DFT results

Formula, Space group, System, Theory, Remark, Result, measured
CuInO₆Sn₂, R3, -, vdW-DF-cx, doubtful: it includes the strain energy of another functional's geometry, E_form -1.45 eV/atom, -
O₂SrTl₂, R3̄m, with the lattice vectors of CaTl₂O₂, HSEsol, -, theoretical smallest valence-to-conduction band gap at the same k-point 2.352 eV, -
MgCdZn2Te2S2, P2, -, LDA, -, "hole effective mass (harmonic mean over directions) 0.257 m0; energy of mixing ΔE_mix (reference states: MgCdZn₂S₄ and MgCdZn₂Te₄, both in space group P4̄2m) 51.46 meV/atom", -
Ca₄Se₃Sr₂Te₃, C2/m, -, AM05, -, hole effective mass (harmonic mean over directions) 0.370 m0, -
pyrite ferrous disulfide, Pa3̄, -, r2SCAN, -, lowest zone-centre optic mode frequency (negative when imaginary) 218.9 cm⁻¹; orientation-averaged phonon thermal conductivity at room temperature 42.91 W/m-K; orientation-averaged phonon thermal conductivity at room temperature for isotopically pure material 46.57 W/m-K, "thermal conductivity = 48 W/(m K) (300 K, steady-state longitudinal heat flow)"
TaTi₅, Cmmm, -, OFR2, doubtful: it includes the strain energy of another functional's geometry, E_form 0.12 eV/atom, -
Bi₃Nb₂Ta, I4₁md, -, mBEEF, -, E_form 0.34 eV/atom, -
Mn₂B (dimanganese boride), I4/mcm, -, r2SCAN, -, DOS near E_F (about ±0.4 eV) 0.923 states/eV per atom, -
BaGaZn, P4/nmm, -, r2SCAN, -, theoretical energy gap 0.00 eV, -
In₂MgO₆Si, R3̄, -, HSE06, -, maximum zone-centre phonon frequency ω_max of the modelled cell 750.5 cm⁻¹, -
AgAuTi, I4mm, with the lattice vectors of TiPtAu, WC, -, DOS near E_F (about ±0.2 eV) 0.578 states/eV per atom; Fermi velocity averaged over the Fermi surface 2.301 10⁵ m/s; spin polarization ratio near the Fermi energy 27.73 %; maximum site-projected spin moment 0.299 μB, -
CGaSc₂Zr, P4/mmm, with the lattice vectors of Sc₂TiGaC, PET-OMat-S (machine-learned potential), -, lowest zone-centre optic mode frequency (negative when imaginary) 135.6 cm⁻¹, -
Ge₃Pb₂Si, Cm, under 4 GPa pressure, PBEsol, -, V/N 25.8 Å3/atom, -
CN₂Ta₂Ti, P3̄m1, -, OFR2, -, DOS near E_F (about ±0.2 eV) 0.430 states/eV per atom, -
rhombohedral KNbO3, R3m, +3% uniaxial strain along [11-20], r2SCAN, without LO-TO splitting, highest phonon wavenumber at q = 0 (without LO–TO splitting) 614 cm⁻¹, unstrained KNbO3 (R3m): highest zone-centre phonon = 600 cm⁻¹ (A1(TO) frequency)
Li4SrSb2, R-3m, -, PET-OMAD-S (machine-learned potential), without LO-TO splitting, highest phonon wavenumber at q = 0 (without LO–TO splitting) 387 cm⁻¹, -